Calculated properties

HgP<sub>2</sub> (space group P6<sub>3</sub>/mmc) was studied in r2SCAN+rVV10, where its maximum phonon frequency equals 538 cm⁻¹, its average phonon frequency equals 202 cm⁻¹, its first-moment Debye temperature equals 388 K, its largest phonon band gap equals 153 cm⁻¹, its ZPE equals 37.6 meV atom⁻¹ and its isochoric specific heat capacity (298 K) equals 0.253 J g⁻¹ K⁻¹.
Within r2SCAN meta-GGA, Zr<sub>7</sub>Ba<sub>2</sub>O<sub>16</sub> (space group R-3) is found to have a maximum phonon frequency of 761 cm⁻¹, an average phonon frequency of 342 cm⁻¹, a first-moment Debye temperature of 656 K, a largest phonon band gap of 26 cm⁻¹, a ZPE of 63.6 meV atom⁻¹ and an isochoric specific heat capacity (298 K) of 0.417 J g⁻¹ K⁻¹.
Within r2SCAN+rVV10, AgLaSrS<sub>3</sub> (space group P2<sub>1</sub>/m) is found to have a maximum phonon frequency of 303 cm⁻¹, a highest zone-center longitudinal optical phonon frequency of 303 cm⁻¹, an average phonon frequency of 157 cm⁻¹, a first-moment Debye temperature of 301 K, a largest phonon band gap of 0 cm⁻¹ and a ZPE of 29.2 meV atom⁻¹.
Within r2SCAN meta-GGA, sillimanite-type LiZnSO<sub>4</sub>F is found to have a maximum phonon frequency of 1248 cm⁻¹, a highest zone-center longitudinal optical phonon frequency of 1248 cm⁻¹, an average phonon frequency of 443 cm⁻¹, a first-moment Debye temperature of 849 K, a largest phonon band gap of 353 cm⁻¹ and a ZPE of 82.3 meV atom⁻¹.
Within r2SCAN+rVV10, anti-CdCl2-type Cs<sub>2</sub>O (space group R-3m) is found to have a maximum phonon frequency of 340 cm⁻¹, a highest zone-center longitudinal optical phonon frequency of 340 cm⁻¹, an average phonon frequency of 112 cm⁻¹, a first-moment Debye temperature of 215 K, a largest phonon band gap of 35 cm⁻¹ and a ZPE of 20.9 meV atom⁻¹.
Within r2SCAN meta-GGA, TiBi<sub>2</sub>CaO<sub>6</sub> (space group R3) is found to have a maximum phonon frequency of 679 cm⁻¹, a highest zone-center longitudinal optical phonon frequency of 679 cm⁻¹, an average phonon frequency of 297 cm⁻¹, a first-moment Debye temperature of 570 K, a largest phonon band gap of 22 cm⁻¹ and a ZPE of 55.2 meV atom⁻¹.
Within r2SCAN meta-GGA, Ru<sub>2</sub>MgSr<sub>6</sub>O<sub>12</sub> (space group C2/m) is found to have a maximum phonon frequency of 807 cm⁻¹, an average phonon frequency of 303 cm⁻¹, a first-moment Debye temperature of 581 K, a largest phonon band gap of 0 cm⁻¹, a ZPE of 56.4 meV atom⁻¹ and an isochoric specific heat capacity (298 K) of 0.453 J g⁻¹ K⁻¹.
Within r2SCAN meta-GGA, ErNaO<sub>2</sub> (space group C2/c) is found to have a maximum phonon frequency of 598 cm⁻¹, a highest zone-center longitudinal optical phonon frequency of 595 cm⁻¹, an average phonon frequency of 284 cm⁻¹, a first-moment Debye temperature of 545 K, a largest phonon band gap of 14 cm⁻¹ and a ZPE of 52.8 meV atom⁻¹.
K-dawsonite (KAl(CO<sub>3</sub>)(OH)<sub>2</sub>) was studied in r2SCAN meta-GGA, where its maximum phonon frequency equals 3607 cm⁻¹, its highest zone-center longitudinal optical phonon frequency equals 3607 cm⁻¹, its average phonon frequency equals 754 cm⁻¹, its first-moment Debye temperature equals 1446 K, its largest phonon band gap equals 1916 cm⁻¹ and its ZPE equals 140.2 meV atom⁻¹.
Within r2SCAN meta-GGA, SrMg2Au (space group Cmcm) is found to have a maximum phonon frequency of 246 cm⁻¹, an average phonon frequency of 135 cm⁻¹, a first-moment Debye temperature of 260 K, a largest phonon band gap of 18 cm⁻¹, a ZPE of 25.2 meV atom⁻¹ and an isochoric specific heat capacity (298 K) of 0.287 J g⁻¹ K⁻¹.
Within r2SCAN+rVV10, orthorhombic GeS (space group Pnma) is found to have a maximum phonon frequency of 338 cm⁻¹, an average phonon frequency of 183 cm⁻¹, a first-moment Debye temperature of 350 K, a largest phonon band gap of 68 cm⁻¹, a ZPE of 34.0 meV atom⁻¹ and an isochoric specific heat capacity (298 K) of 0.441 J g⁻¹ K⁻¹.
Cu<sub>3</sub>SbSe<sub>4</sub> (space group P-43m) was studied in r2SCAN meta-GGA, where its maximum phonon frequency equals 212 cm⁻¹, its average phonon frequency equals 134 cm⁻¹, its first-moment Debye temperature equals 257 K, its largest phonon band gap equals 0 cm⁻¹, its ZPE equals 25.0 meV atom⁻¹ and its isochoric specific heat capacity (298 K) equals 0.305 J g⁻¹ K⁻¹. Experimentally, Cu3SbSe4 (I-42m) has a Debye temperature of 238 K (polycrystal, 96.6% dense, from elastic constants, from sound velocities measured at room temperature).
SrRhRuO6 (space group P312) was studied in r2SCAN meta-GGA (remark: may be too low, without LO-TO splitting), where its maximum phonon frequency equals 654 cm⁻¹.
orthorhombic Al<sub>6</sub>Mn was studied in r2SCAN meta-GGA, where its maximum phonon frequency equals 450 cm⁻¹, its average phonon frequency equals 249 cm⁻¹, its first-moment Debye temperature equals 478 K, its largest phonon band gap equals 20 cm⁻¹, its ZPE equals 46.3 meV atom⁻¹ and its isochoric specific heat capacity (298 K) equals 0.707 J g⁻¹ K⁻¹.
barytocalcite BaCa(CO3)2 was studied in r2SCAN meta-GGA, where its maximum phonon frequency equals 1592 cm⁻¹, its highest zone-center longitudinal optical phonon frequency equals 1592 cm⁻¹, its average phonon frequency equals 524 cm⁻¹, its first-moment Debye temperature equals 1006 K, its largest phonon band gap equals 304 cm⁻¹ and its ZPE equals 97.5 meV atom⁻¹.
CaC2O2N2 (space group R3c) was studied in r2SCAN meta-GGA, where its maximum phonon frequency equals 1613 cm⁻¹, its highest zone-center longitudinal optical phonon frequency equals 1613 cm⁻¹, its average phonon frequency equals 662 cm⁻¹, its first-moment Debye temperature equals 1270 K, its largest phonon band gap equals 149 cm⁻¹ and its ZPE equals 123.1 meV atom⁻¹.
KLiTiF6 (space group P312) was studied in r2SCAN meta-GGA, where its maximum phonon frequency equals 704 cm⁻¹, its highest zone-center longitudinal optical phonon frequency equals 704 cm⁻¹, its average phonon frequency equals 283 cm⁻¹, its first-moment Debye temperature equals 543 K, its largest phonon band gap equals 59 cm⁻¹ and its ZPE equals 52.7 meV atom⁻¹.
H<sub>3</sub>OBF<sub>4</sub> (space group P-1) was studied in r2SCAN+rVV10, where its maximum phonon frequency equals 3341 cm⁻¹, its highest zone-center longitudinal optical phonon frequency equals 3341 cm⁻¹, its average phonon frequency equals 867 cm⁻¹, its first-moment Debye temperature equals 1663 K, its largest phonon band gap equals 1390 cm⁻¹ and its ZPE equals 161.2 meV atom⁻¹.
TiSr<sub>3</sub>Ge<sub>2</sub>O<sub>9</sub> (space group P-3m1) was studied in r2SCAN meta-GGA, where its maximum phonon frequency equals 826 cm⁻¹, its average phonon frequency equals 338 cm⁻¹, its first-moment Debye temperature equals 648 K, its largest phonon band gap equals 123 cm⁻¹, its ZPE equals 62.8 meV atom⁻¹ and its isochoric specific heat capacity (298 K) equals 0.491 J g⁻¹ K⁻¹.
Within r2SCAN meta-GGA, ullmannite-type IrBiSe is found to have a maximum phonon frequency of 216 cm⁻¹, a highest zone-center longitudinal optical phonon frequency of 215 cm⁻¹, an average phonon frequency of 148 cm⁻¹, a first-moment Debye temperature of 283 K, a largest phonon band gap of 17 cm⁻¹ and a ZPE of 27.4 meV atom⁻¹.
Within r2SCAN+rVV10, SrBa<sub>2</sub>B<sub>2</sub>S<sub>6</sub> (space group C2/m) is found to have a maximum phonon frequency of 888 cm⁻¹, a highest zone-center longitudinal optical phonon frequency of 888 cm⁻¹, an average phonon frequency of 262 cm⁻¹, a first-moment Debye temperature of 503 K, a largest phonon band gap of 338 cm⁻¹ and a ZPE of 48.7 meV atom⁻¹.
3R-TaSe<sub>2</sub> was studied in r2SCAN+rVV10 (remark: may be too low, without LO-TO splitting), where its maximum phonon frequency equals 269 cm⁻¹.
Within r2SCAN meta-GGA, PrP<sub>3</sub>O<sub>9</sub> (space group C222<sub>1</sub>) is found to have a maximum phonon frequency of 1368 cm⁻¹ and a highest zone-center longitudinal optical phonon frequency of 1363 cm⁻¹.
Within r2SCAN+rVV10, monoclinic Ga2 S1 Se1 Te1 (space group Cc, monoclinic) is found to have a maximum phonon frequency of 405 cm⁻¹, a highest zone-center longitudinal optical phonon frequency of 405 cm⁻¹, an average phonon frequency of 168 cm⁻¹, a first-moment Debye temperature of 323 K, a largest phonon band gap of 113 cm⁻¹ and a ZPE of 31.3 meV atom⁻¹.